As measured, Mg2 Pr1 (Fd-3m) has an ordered moment of 2 μB (for Pr, neutron powder diffraction). r2SCAN meta-GGA predicts that Mg2 Pr1 (#129) (remark: 4f moments left out; the magnetic order is undecided) has a highest magnetic moment on any atom of 0.11 Bohr magnetons, a μ0M of 0.02 T, a spin polarization ratio at the Fermi energy (absolute value) of 4 % and an energy advantage of parallel spin alignment over the best alternative arrangement of 4 meV per magnetic atom.

As measured, ZnRh2O4 (Fd-3m) has a band gap of 2.2 eV (spinel, approximate value). r2SCAN meta-GGA gives ZnRh2O4 (Fd-3m) a calculated energy gap of 1.38 eV.

HSE06 hybrid DFT gives As1 F9 Pb1 (#15) a calculated minimum direct band gap of 3.09 eV.

PBEsol barriers and modes in the five-frequency model predicts that Tl in the Cu matrix at −1.5 GPa and a temperature of 100 °C (remark: positive pressure is hydrostatic tension) has a solute diffusion coefficient as log₁₀ D (D in cm²/s) of -27.01.

As measured, SrMgF4 (P21) has a volume of 13.20 Å³/atom (150 K, diffraction). r2SCAN meta-GGA gives SrMgF4 (Cmc21) a volume per atom of 13.3 Å³ per atom.

r2SCAN+rVV10, against HSE06's band edges predicts that interstitial H in LiNdSe2 (I41/amd) (remark: 4f levels left out) has an energy separation between the deepest defect level and the nearest band edge of 0.59 eV, a donor ionisation energy (EC − ED) of 0.59 eV and an acceptor level of interstitial hydrogen above the valence-band maximum of 1.62 eV.

GGA-PBE predicts that the (021) surface of Be1 Pt1 (#63) has an E_vac − EF of 4.50 eV.

GGA-PBE gives Ba2Ru (P-3m1) a mass density of 5.00 g/cm3, an energy relative to competing phases of 535 meV atom⁻¹, a cohesive energy per atom of 2.97 eV/atom and a total DOS at the Fermi energy of 1.68 per eV per atom.

the study of doping limits (r2SCAN, against HSE06's band edges) predicts that schafarzikite-type zinc antimonite has an EF − EV at the p-type doping limit of 1.42 eV and an n-type doping limit below the CBM of 0.36 eV.

As measured, AlVMoO7 (Pnma) has a volume of 13.99 Å³/atom (293 K, diffraction). r2SCAN meta-GGA gives AlVMoO7 (P21) a volume per atom of 14.9 Å³ per atom.

VASP (PBE, rigid bands) gives F|Si3Ge2|CH3 at +1.5% strain with 17×10¹² holes per cm² a Stark contribution to the band-gap shift of -164 meV.

Experiment gives EuS (Fm-3m) a formation enthalpy of -443.5 kJ/mol, or -2.298 eV/atom. HSE06 hybrid DFT gives rock-salt europium monosulfide a formation energy from the elements of -2.32 eV/atom.

Our DFT code (PBEsol) gives SiC: 4H-SiC with 2 N and 1 H added, and 3 C removed, in charge state +1, structure f5fa42 an energy referenced to the starting point of -2.07 eV.

r2SCAN meta-GGA gives Mn2 Re1 Rh3 (#123) a net spin moment of 0.00 μ_B/atom.

GGA-PBEsol predicts that Ge1 Ir1 Mg1 (#62) has a mass density of 9.87 g/cm3 and a total DOS at the Fermi energy of 0.38 per eV per atom.

HSE06 hybrid DFT gives As2 Ba1 O6 Sn1 (#166) a calculated minimum direct band gap of 4.49 eV.